Simulation summary

| formula | symmetry | case | method | computed band gap Eg [eV] | expt. |
|---|---|---|---|---|---|
| In2AlAsSb2 | No. 119 | - | r2SCAN+rVV10 | 0.52 | - |
| Cs2SnCl6 | P-3m1 | (10-10) surface, 6.2 Å film | HSE06 | 4.35 | bulk Cs2SnCl6 (Fm-3m): optical gap = 4.66 eV (diffuse reflectance) |
| BaPtAuBi2 | No. 11 | (100) surface plane, 10.0 Å thick | HSE06 | 0.00 | - |
| Tl2TaSBr5 | No. 107 | - | WC | 1.51 | - |
| In2CrTeO8 | No. 65 | (010) surface plane, 6.9 Å thick | r2SCAN | 0.39 | - |
| CrZn4 | - | (110) film, about 13 Å thick ({210} on the underlying cubic axes), with Cd for the outermost Zn | PBEsol+DMFT | 0.00 | - |
| tetragonal iron disilicide | - | (001) surface plane, 20.4 Å thick | r2SCAN+rVV10 | 0.00 | FeSi2 (β, Cmce): band gap = 0.83 eV (single crystal, indirect, p-type, extrapolated to 0 K, exciton binding energy of 12.6 meV assumed, optical absorption) |
| SnGeC2 | No. 115 | - | N12-SX | 2.17 | - |